Calculated properties

formula; method; cell parameter a [Å]; cell parameter along the c axis [Å]; experiment
sodium β-alumina (NaAl11O17); BLYP; 5.682; 22.914; a = 5.59, c = 22.53 Å (beta alumina, nominal formula, Na-rich in practice)
hP12-tungsten diboride; DFT (r2SCAN); 3.012; 13.952; a = 2.981 Å (powder, 300 K, X-ray diffraction)